{"compound": "LiH", "space_group": "Fm-3m", "system": "under uniaxial strain of +1.5% in the [110] direction", "method": "HSE06@PBE", "calculated minimum direct energy gap [eV]": 3.970}
{"compound": "ordered In₀.₂₅Ga₀.₇₅Se", "space_group": "P3m1", "method": "DFT (r2SCAN)", "calculated minimum direct energy gap [eV]": 0.984}
{"compound": "KAlO2", "space_group": "Fd-3m", "system": "on the lattice of RbAlO2", "method": "DFT (PBE)", "average nearest-neighbor distance [Å]": 2.162, "mean K-site bond distance (CN = 20) [Å]": 3.429}
{"compound": "ferroelectric TaLiO₃", "space_group": "R3c", "system": "biaxial ε∥ = -2.4%, (11-20) plane", "method": "PET-OMAD-S (machine-learned potential)", "mean atomic volume [Å³/atom]": 10, "measured": "unstrained TaLiO3 (R3c): volume = 10.57 Å³/atom (293 K, diffraction)"}
{"compound": "Al2TaNbO8", "space_group": "Cm", "system": "+2% biaxial strain in the (010) plane, other dimensions held", "method": "DFT (PBE)", "remark": "doubtful", "orientationally averaged effective hole mass (harmonic average) [m_e]": 3.211}
{"compound": "CoMnEu₃C₆", "space_group": "P6₃/m", "method": "PBE+U", "magnetic moment per atom [Bohr magnetons per atom]": 1.7}
{"compound": "CrBC", "space_group": "R-3m", "method": "vdW-DF-cx", "density of states within about 0.2 eV of the Fermi energy [states/eV per atom]": 0.663}
{"compound": "GaInB₂N₄", "space_group": "R3m", "method": "DFT (PBE)", "orientationally averaged effective hole mass (harmonic average) [m_e]": 0.512}
{"compound": "Au", "space_group": "Fm-3m", "method": "MS2", "bulk modulus [GPa]": 180, "measured": "bulk modulus = 171 GPa (isothermal)"}
{"compound": "Zn₄CuMgO₆", "space_group": "P3m1", "system": "biaxial ε∥ = -3%, (0001) plane", "method": "MACE-MPA-0 (machine-learned potential)", "strain energy [meV per atom]": 14.90, "mean biaxial stress (tension positive) [GPa]": -6.623}
{"compound": "SnCdO₂", "space_group": "P2₁/m", "system": "in the MgSnO₂ lattice", "method": "HSE06@PBE", "calculated band gap Eg [eV]": 0.9}
{"compound": "ScBi2AlO6", "space_group": "R3", "system": "+3% biaxial strain in the (0001) plane, other dimensions held", "method": "SCAN", "calculated minimum direct energy gap [eV]": 3.335}
{"compound": "CsKMgSe2", "space_group": "P-4m2", "method": "MACE-MPA-0 (machine-learned potential)", "stiffness matrix element C11 [GPa]": 12.79, "stiffness matrix element C12 [GPa]": 39.10, "stiffness matrix element C13 [GPa]": 14.70, "stiffness matrix element C33 [GPa]": 39.42, "stiffness matrix element C44 [GPa]": 6.41}
{"compound": "ZrCl", "space_group": "R-3m", "method": "DFT-LDA", "remark": "doubtful: it includes the strain energy of another functional's geometry", "formation energy [eV atom⁻¹]": -1.5, "measured": "formation enthalpy = -63 kcal/mol (single crystal, 298.15 K)"}
{"compound": "RuFeTe4", "space_group": "P2/m", "method": "WC", "mean atomic volume [Å³/atom]": 22}
{"compound": "Zr2TiGeO8", "space_group": "Cm", "system": "-3.6% biaxial strain in the (010) plane", "method": "DFT (PBEsol)", "strain energy [meV per atom]": 38.69, "mean biaxial stress (tension positive) [GPa]": -13.67}
{"compound": "WRuCN", "space_group": "Pmn2₁", "method": "PET-MAD-S 1.6 (machine-learned potential)", "G_VRH [GPa]": 59.97, "polycrystalline Young's modulus (Hill) [GPa]": 167.6}
{"compound": "PtTaTe₄", "space_group": "P2/m", "method": "DFT (PBE)", "remark": "doubtful: it includes the strain energy of another functional's geometry", "formation energy [eV atom⁻¹]": -0.2}
{"compound": "SnSrO₃", "space_group": "Imma", "method": "MACE-MPA-0+D3(BJ) (machine-learned potential)", "formation energy [eV atom⁻¹]": -2.5}
{"compound": "SnPdAgAu", "space_group": "P3m1", "method": "PET-OMat-S (machine-learned potential)", "mean atomic volume [Å³/atom]": 21}
{"compound": "Al₂Cu₂Ni", "space_group": "R3m", "method": "SevenNet-l3i5 (machine-learned potential)", "remark": "without LO-TO splitting", "maximum zone-center phonon frequency (no LO-TO splitting) [1/cm]": 391}
{"compound": "Na4BN2Cl", "space_group": "P4/mmm", "system": "on the lattice of Cu4BN2Cl", "method": "HSEsol", "calculated minimum direct energy gap [eV]": 1.453}
{"compound": "ZrWMo2N4", "space_group": "P-3m1", "system": "-1.2% biaxial strain in the (0001) plane", "method": "DFT (PBE)", "perpendicular strain ε⊥ along the (0001) normal [%]": 0.624}
{"compound": "AlCuC₂O₆", "space_group": "R-3", "method": "MACE-MPA-0 (machine-learned potential)", "stiffness matrix element C11 [GPa]": 230.8, "stiffness matrix element C12 [GPa]": 76.58, "stiffness matrix element C13 [GPa]": 51.40, "stiffness matrix element C33 [GPa]": 109.3, "stiffness matrix element C44 [GPa]": 1.18}